Simulation summary

We ran r²SCAN on δ-AuSn (+1% biaxial strain in the (10-10) plane) and found that its volume per atom is 23.1 Å³ per atom. Measurements on unstrained AuSn (P63/mmc) find a volume of 22.35 Å³/atom (diffraction).

When La4BiSb3 (Pm-3m, no. 221) (-0.75% uniaxial strain along [001]) is calculated with GGA-PBE, the volume per atom is 35.3 Å³ per atom.

We ran r²SCAN on ZnHgAsBr (R3m, no. 160) and found that its volume per atom is 27.5 Å³ per atom.

We ran optB88-vdW on TaWCrC (P-3m1) (+1.2% uniaxial strain along [0001]) and found that its volume per atom is 13.2 Å³ per atom.

We ran MACE-MPA-0 (machine-learned potential) on GeSi6C6Sn (R3m) and found that its volume per atom is 12.4 Å³ per atom.

When Ca2FeMoBi4 (P-4m2) is calculated with MACE-MPA-0 (machine-learned potential), the volume per atom is 26.7 Å³ per atom.

When rutile SnO2 (P42/mnm) is calculated with rigid-ion Morse (force field), the volume per atom is 12.0 Å³ per atom. Experimentally, SnO2 (P42/mnm) has a volume of 11.92 Å³/atom (diffraction).

When cubic indium phosphide (F-43m, no. 216) is calculated with GFN1-xTB (tight binding), the volume per atom is 26.7 Å³ per atom. As measured, InP (F-43m) has a volume of 25.27 Å³/atom (diffraction).

We ran MACE-MPA-0 (machine-learned potential) on BaSrNiBiO6 (F-43m, no. 216) and found that its volume per atom is 14.3 Å³ per atom.

We ran LDA on Ge3Sn (R3m, no. 160) and found that its volume per atom is 25.0 Å³ per atom.

We ran GGA-PBEsol on TaCr2 (P6_3/mmc, no. 194) and found that its volume per atom is 13.5 Å³ per atom. In the lab, it shows a volume of 14.11 Å³/atom (diffraction).

We ran LDA on HMnO2 (P21/c) and found that its volume per atom is 6.8 Å³ per atom. In the lab, HMnO2 (Pnma) shows a volume of 8.72 Å³/atom (diffraction).

When Sc2TlP3 (P-6m2, no. 187) (at 5 GPa) is calculated with GGA-PBEsol, the volume per atom is 18.9 Å³ per atom.

We ran rigid-ion Morse (force field) on MgZn5O6 (P31m, no. 157) (-0.75% biaxial strain in the (0001) plane) and found that its volume per atom is 11.6 Å³ per atom.

We ran revPBE on tellurium-I (-1.6% uniaxial strain along [1-100]) and found that its volume per atom is 36.5 Å³ per atom. In experiments on unstrained Te (P3121), the volume is 33.94 Å³/atom (diffraction).

When InBGe (P63/mmc) is calculated with PET-OMat-S (machine-learned potential), the volume per atom is 19.3 Å³ per atom.

When Ru5Co (P-3m1, no. 164) (+3% biaxial strain in the (0001) plane) is calculated with GGA-PBE, the volume per atom is 13.9 Å³ per atom.

We ran GGA-PBEsol on ZrTi3Si3Ge (Pm, no. 6) (-0.8% biaxial strain in the (001) plane) and found that its volume per atom is 15.4 Å³ per atom.

We ran PET-MAD-S 1.6 (machine-learned potential) on AgBeN (P2_1/c, no. 14) and found that its volume per atom is 11.6 Å³ per atom.

When lanthanum zirconate pyrochlore (+4.5% uniaxial strain along [001]) is calculated with PET-MAD-S 1.6 (machine-learned potential), the volume per atom is 14.6 Å³ per atom. Experiment gives unstrained La2Zr2O7 (Fd-3m) a volume of 14.35 Å³/atom (diffraction).

When bixbyite In2O3 (Ia-3) is calculated with MACE-MPA-0 (machine-learned potential), the volume per atom is 13.7 Å³ per atom. As measured, it has a volume of 12.94 Å³/atom (diffraction).

We ran GGA-PBE on GaBAsSb (R3m) and found that its volume per atom is 21.1 Å³ per atom.

We ran optB88-vdW on Nb3MoSi8 (P2/m, no. 10) and found that its volume per atom is 14.8 Å³ per atom.

We ran LDA on Ti3TaCo12 (R-3m, no. 166) (-1.2% biaxial strain in the (0001) plane) and found that its volume per atom is 10.6 Å³ per atom.

We ran GGA-PBEsol on Hf8C5 (R-3m, no. 166) and found that its volume per atom is 15.0 Å³ per atom.

When CoAuCu2Sn4 (P3m1, no. 156) is calculated with revTPSS, the volume per atom is 18.5 Å³ per atom.

We ran GGA-PBEsol on Mg6S5Se (P3m1, no. 156) (+2% biaxial strain in the (10-10) plane) and found that its volume per atom is 23.5 Å³ per atom.

When K2NaCl3 (I4/mmm, no. 139) (-2% biaxial strain in the (001) plane) is calculated with vdW-DF-cx, the volume per atom is 27.8 Å³ per atom.

When W2Sn2S6TeSe (P3m1) is calculated with rVV10, the volume per atom is 22.7 Å³ per atom.

We ran PET-MAD-S 1.6 (machine-learned potential) on Sn2Ge3Te5 (Cm, no. 8) (+2.4% biaxial strain in the (001) plane) and found that its volume per atom is 30.0 Å³ per atom.

When Ga2Al3Sb5 (I-4m2, no. 119) is calculated with PBE+D4, the volume per atom is 29.0 Å³ per atom.

When rutile germanium dioxide (P4_2/mnm, no. 136) (+0.8% biaxial strain in the (001) plane) is calculated with MACE-MPA-0 (machine-learned potential), the volume per atom is 9.8 Å³ per atom. Experiment gives unstrained GeO2 (P42/mnm) a volume of 9.23 Å³/atom (diffraction).